DFT results

At the r²SCAN level, WHf (No. 221) (+2.4% biaxial strain in the (110) plane) shows a volume of 18.7 Å³/atom.
According to PET-OMat-S (machine-learned potential), omega-Nb has a lowest optical phonon at the zone centre (negative if imaginary) of -169.5 cm⁻¹.
According to LAK, NbTiCN (No. 123) has a density of states within about 0.2 eV of the Fermi level of 0.391 states/eV per atom and a mean Fermi velocity of 7.152 10⁵ m/s.
According to PBEsol, Cs6AuCuO2 (P-6m2) (+1% biaxial strain in the (0001) plane) has an energy relative to the unstrained cell of 0.364 meV/atom.
At the PBE level, Heusler TiCo2Mn (Fm-3m) shows a volume of 12.4 Å³/atom.
At the PBE+D3(BJ) level, MoSeTe (No. 187) shows a volume of 21.8 Å³/atom.
According to PET-OMat-S (machine-learned potential), FeNi (No. 166) has a volume of 11.2 Å³/atom. In the lab, FeNi (P4/mmm) shows a volume of 11.49 Å³/atom (diffraction).
According to PBEsol, GaSc<sub>2</sub>YN<sub>4</sub> (No. 139) (on the lattice of YSc2InN4) has a shear modulus (Hill average) of 100.0 GPa, a Young's modulus (Hill average) of 245.3 GPa, an elastic constant C11 of 270.8 GPa, an elastic constant C12 of 84.34 GPa and an elastic constant C13 of 107.2 GPa.
According to r²SCAN, Ru3Rh (Pmm2) has a density of states within about 0.2 eV of the Fermi level of 0.865 states/eV per atom and a mean Fermi velocity of 5.228 10⁵ m/s.
At the r²SCAN level, Pt5Ge2Si3 (C2/m) shows a volume of 16.4 Å³/atom.
According to PBEsol, HfZrCrN<sub>3</sub> (No. 156) (on the lattice of CrTiHfN3) has a density of states within about 0.4 eV of the Fermi level of 0.264 states/eV per atom and a largest spin moment on one atom of 1.673 μB.
According to PBEsol, NiPt<sub>2</sub>Ru (No. 123) (-1.2% uniaxial strain along [110]) (remark: doubtful) has a mean Fermi velocity of 2.764 10⁵ m/s.
At the PET-OMat-S (machine-learned potential) level, ordered Sc<sub>0.5</sub>In<sub>0.25</sub>Al<sub>0.25</sub>N (No. 12) (+1.6% uniaxial strain along [100]) shows an energy relative to the unstrained cell of 2.870 meV/atom and a uniaxial stress, positive in tension of 5.083 GPa.
According to PET-OMAD-S (machine-learned potential), enargite-type Cu<sub>3</sub>PSe<sub>4</sub> (-0.5% biaxial strain in the (100) plane) has a volume of 19.8 Å³/atom. When unstrained Cu3PSe4 (Pmn21) is measured, the volume is 20.45 Å³/atom (diffraction).
According to PBEsol, ordered Mg<sub>0.4</sub>Zn<sub>0.6</sub>O (No. 8) (-2.4% biaxial strain in the (001) plane) has an electron effective mass of 0.24 m_e.
At the PBE level, L10 MnGa (P4/mmm) (at 3 GPa) shows a density of states within about 0.2 eV of the Fermi level of 0.461 states/eV per atom, a mean Fermi velocity of 5.224 10⁵ m/s, a spin polarisation near the Fermi level of -26.69 % and a largest spin moment on one atom of 2.482 μB.
According to r²SCAN, ZnCuS<sub>2</sub> (No. 115) (remark: doubtful: it includes the strain energy of another functional's geometry) has a formation energy of -0.57 eV/atom.
According to PBEsol, orthorhombic IrSi (on the lattice of PtSi) has a density of states within about 0.2 eV of the Fermi level of 0.578 states/eV per atom.
At the PBEsol level, stannite Cu2HgSiTe4 (I-42m) (-3.6% biaxial strain in the (001) plane, other dimensions held) shows a mean distance to the nearest neighbour of 2.515 Å, a shortest distance from Hg to its first shell of neighbours of 2.749 Å and a longest distance from Hg to its first shell of neighbours of 2.749 Å.
According to SCAN, NaCl-type SnSe has a volume of 27.3 Å³/atom. In the lab, it shows a volume of 27.27 Å³/atom (diffraction).
At the PET-MAD-S 1.6 (machine-learned potential) level, chalcopyrite InCuSe<sub>2</sub> (No. 122) (+3% uniaxial strain along [110]) shows a volume of 24.8 Å³/atom. As measured, unstrained InCuSe2 (I-42d) has a volume of 24.30 Å³/atom (293 K, diffraction).
At the PW91 level, NiCoFe<sub>2</sub> (No. 47) (remark: doubtful: it includes the strain energy of another functional's geometry) shows a formation energy of 0.00 eV/atom.
At the PET-OMat-S (machine-learned potential) level, ordered AlP<sub>0.25</sub>As<sub>0.5</sub>Sb<sub>0.25</sub> (No. 25) (remark: without LO-TO splitting) shows a highest zone-center phonon of 405 cm-1.
At the PW91 level, high cristobalite (SiO<sub>2</sub>) (+2% biaxial strain in the (110) plane) shows an energy relative to the unstrained cell of 10.40 meV/atom and a mean in-plane stress, positive in tension of 4.687 GPa.
At the PBEsol level, ordered ZnTe<sub>0.25</sub>Se<sub>0.5</sub>S<sub>0.25</sub> (No. 111) shows a density of 5.251 g/cm³, a mean distance to the nearest neighbour of 2.412 Å, a lattice constant a of 5.677 Å, a lattice constant c of 5.683 Å and a mean distance from the Zn site to its 4 nearest neighbours of 2.461 Å.
At the PET-OMat-S (machine-learned potential) level, Lu (No. 194) shows a lowest optical phonon at the zone centre (negative if imaginary) of 65.58 cm⁻¹.
At the MACE-MPA-0 (machine-learned potential) level, Nowotny–Juza ZnLiAs shows a shear modulus (Hill average) of 32.41 GPa, a Young's modulus (Hill average) of 82.45 GPa, an elastic constant C11 of 95.30 GPa, an elastic constant C12 of 42.80 GPa, an elastic constant C44 of 37.31 GPa and a Poisson's ratio (Hill average) of 0.272.
According to PBE, wurtzite InP (No. 186) has a density of 4.578 g/cm³, a mean distance to the nearest neighbour of 2.578 Å, a lattice constant a of 4.206 Å, a lattice constant c of 6.901 Å and a mean distance from the In site to its 4 nearest neighbours of 2.580 Å. In experiments on InP (P63mc), a = 4.142, c = 6.801 Å (nanostructure, X-ray diffraction). In experiments on InP (sphalerite, F-43m), the density is 4791 kg/m³.
According to r²SCAN, an isolated sheet of ordered Sn<sub>0.75</sub>Ge<sub>0.25</sub>S<sub>2</sub> (+3% uniaxial strain along a shortest lattice vector) has a hole mass (harmonic mean over directions) of 0.607 m_e, an energy relative to the unstrained cell of 7.331 meV/atom and a uniaxial stress, positive in tension of 2.021 N/m.
According to r2SCAN+rVV10, Al<sub>2</sub>Mo<sub>3</sub>TiC<sub>2</sub> (No. 156) (remark: doubtful: the k-mesh, or the interpolation on it, may be too coarse) has a density of states within about 0.2 eV of the Fermi level of 0.344 states/eV per atom.
At the MACE-MPA-0 (machine-learned potential) level, ordered Sn<sub>0.5</sub>Si<sub>0.5</sub>O<sub>2</sub> (No. 65) shows a volume of 10.2 Å³/atom.
At the EAM (force field) level, CoNiCu2 (Imm2) (+1.5% uniaxial strain along [001]) shows an energy relative to the unstrained cell of 1.425 meV/atom and a uniaxial stress, positive in tension of 2.572 GPa.